{"formula": "TlGaSTe", "sg": "P3m1", "case": "+1% biaxial strain in the (0001) plane", "xc": "HSE06+D3(BJ)", "calculated band gap [eV]": 0.00}
{"formula": "ZnTe", "sg": "Pnma", "case": "at 2 GPa", "xc": "DFT (PBEsol)", "hole mass (harmonic mean over directions) [m_e]": 0.237, "experiment": "ZnTe (F-43m) at ambient pressure: hole mass = 0.65 m_e (298 K)"}
{"formula": "BaMgAg2Au3", "sg": "C2, #5", "xc": "DFT (r2SCAN)", "mean distance from the Ba site to its 20 nearest neighbours [Å]": 3.579}
{"formula": "Ba3SiS4O", "sg": "R3m, #160", "xc": "PBEsol+D3", "volume [Å³ per atom]": 26.8}
{"formula": "SiGe", "sg": "P63mc, #186", "xc": "hybrid DFT (HSE06)", "bulk modulus [GPa]": 85}
{"formula": "Mg2PbCl6", "sg": "P-31m", "case": "+3% biaxial strain in the (0001) plane, other dimensions held", "xc": "DFT (r2SCAN)", "calculated band gap [eV]": 4.63}
{"formula": "Ta8Ni3Pt", "sg": "I4122, #98", "xc": "hybrid DFT (HSE06)", "remark": "doubtful: it includes the strain energy of another functional's geometry", "energy relative to the P422 order [meV/atom]": 3.020}
{"formula": "stannite Cu2HgGeS4", "case": "+1% biaxial strain in the (100) plane", "xc": "hybrid DFT (HSE06)", "calculated smallest direct gap [eV]": 1.165, "energy relative to the unstrained cell [meV/atom]": 0.983, "mean in-plane stress, positive in tension [GPa]": 0.784, "experiment": "unstrained Cu2HgGeS4 (high-temperature orthorhombic, Pmn21): band gap = 1.6 eV"}
{"formula": "Ti4AuAsO2", "sg": "P-6m2, #187", "xc": "MACE-MPA-0 (machine-learned potential)", "remark": "doubtful: it relaxed to a cell whose proportions differ from the given one's by over 8%", "elastic constant C44 [GPa]": 68.18, "Poisson's ratio (Hill average)": 0.374, "longitudinal speed of sound in a polycrystal [km/s]": 5.240, "transverse speed of sound in a polycrystal [km/s]": 2.347, "elastic Debye temperature [K]": 334.2}
{"formula": "HgPb3S2SeTe", "sg": "I4mm", "xc": "DFT (PBEsol)", "formation energy [eV per atom]": -0.36}
{"formula": "Y2Mn3CoGa4", "sg": "P-4m2, #115", "xc": "DFT (PBEsol)", "remark": "not the ground state", "magnetic moment [μB per atom]": 0.74}
{"formula": "SnCdSeTe", "sg": "P63mc", "xc": "r2SCAN+rVV10", "volume [Å³ per atom]": 33.1}
{"formula": "In6Al2O", "sg": "Fm-3m, #225", "xc": "DFT (r2SCAN)", "bulk modulus [GPa]": 45}
{"formula": "CsYMnCl6", "sg": "P-31m", "xc": "BLYP", "remark": "doubtful", "electron effective mass [electron masses]": 4.24}
{"formula": "TiFe4Ir", "sg": "F-43m, #216", "case": "spins parallel", "xc": "DFT-LDA", "volume [Å³ per atom]": 11.4}
{"formula": "CaCuZn2Se4", "sg": "I-42m, #121", "case": "+2.4% uniaxial strain along [110]", "xc": "DFT (r2SCAN)", "remark": "doubtful: the average over energy may be far from the value at the Fermi level itself, and can even change the other way", "density of states within about 0.2 eV of the Fermi level [states/eV per atom]": 0.963}
{"formula": "CsIF2", "sg": "P63/mmc, #194", "xc": "BLYP", "elastic constant C13 [GPa]": 10.98, "elastic constant C33 [GPa]": 24.54, "elastic constant C44 [GPa]": 1.33, "Poisson's ratio (Hill average)": 0.403}
{"formula": "CrTe2", "sg": "C2/m, #12", "case": "spins up-up-down", "xc": "r2SCAN+SOC", "magnetic moment [μB per atom]": 0.29, "experiment": "CrTe2 (P-3m1): saturation moment per atom = 0.7 μB (magnetisation)"}
{"formula": "Au2ZnIn3", "sg": "Pn-3m", "case": "on the lattice of Au2Al3Zn", "xc": "HSE12s", "remark": "doubtful", "density of states within about 0.4 eV of the Fermi level [states/eV per atom]": 0.298}
{"formula": "Rb2ZnHgF6", "sg": "Fm-3m, #225", "xc": "PET-MAD-S 1.6 (machine-learned potential)", "lowest optical phonon at the zone centre (negative if imaginary) [cm⁻¹]": 49.55}
{"formula": "Ge3SiC", "sg": "Cm, #8", "xc": "DFT (PBEsol)", "formation energy [eV per atom]": 0.35}
{"formula": "Sn2Mg2SeTe3", "sg": "P3m1, #156", "xc": "vdW-DF-C09", "remark": "doubtful: the gap is so narrow that the bands may be inverted", "hole mass (harmonic mean over directions) [m_e]": 0.495}
{"formula": "MnFe4Pt3Co4", "sg": "Pmmm, #47", "xc": "DFT (PBEsol)", "remark": "doubtful: it relaxed to a cell whose proportions differ from the given one's by over 8%", "longitudinal speed of sound in a polycrystal [km/s]": 5.180, "transverse speed of sound in a polycrystal [km/s]": 2.775, "elastic Debye temperature [K]": 400.6}
{"formula": "FeSi", "sg": "P63/mmc, #194", "case": "started as NiAs type", "xc": "MACE-MPA-0 (machine-learned potential)", "volume [Å³ per atom]": 11.0}
{"formula": "LaCoPtSi2", "sg": "P4/nmm, #129", "case": "no spin", "xc": "OFR2", "remark": "doubtful: it includes the strain energy of another functional's geometry", "energy relative to the ferromagnetic start [meV per Co atom]": 45.99}
{"formula": "Mg2TiSiN4", "sg": "Pmc21, #26", "xc": "SevenNet-l3i5 (machine-learned potential)", "bulk modulus [GPa]": 144}
{"formula": "La2NiCdO6", "sg": "R-3, #148", "xc": "DFT-LDA", "remark": "doubtful: it includes the strain energy of another functional's geometry", "formation energy [eV per atom]": -2.39}
{"formula": "Sc2FeVO6", "sg": "R3, #146", "case": "-2.4% biaxial strain in the (0001) plane", "xc": "DFT (PBEsol)", "remark": "doubtful", "density of states within about 0.2 eV of the Fermi level [states/eV per atom]": 0.365, "spin polarisation near the Fermi level [%]": -100, "largest spin moment on one atom [μB]": 3.399, "energy relative to the unstrained cell [meV/atom]": 13.93, "mean in-plane stress, positive in tension [GPa]": -8.992}
{"formula": "WHf2Si2C5", "sg": "R3m, #160", "xc": "PET-OMAD-S (machine-learned potential)", "remark": "without LO-TO splitting", "highest zone-center phonon [cm⁻¹]": 818}
{"formula": "SrB2PbSe6", "sg": "R-3, #148", "xc": "hybrid DFT (HSE06)", "calculated band gap [eV]": 0.44}
{"formula": "Na3NbSe2Te2", "sg": "Fmm2, #42", "xc": "hybrid DFT (HSE06)", "calculated smallest direct gap [eV]": 1.443, "hole mass (harmonic mean over directions) [m_e]": 0.485}
{"formula": "MnPd3Ni4", "sg": "Immm, #71", "xc": "DFT (r2SCAN)", "density [g/cm³]": 9.889, "mean distance to the nearest neighbour [Å]": 2.535, "lattice constant a [Å]": 3.645, "lattice constant b [Å]": 3.745, "lattice constant c [Å]": 14.98, "mean distance from the Ni site to its 12 nearest neighbours [Å]": 2.595}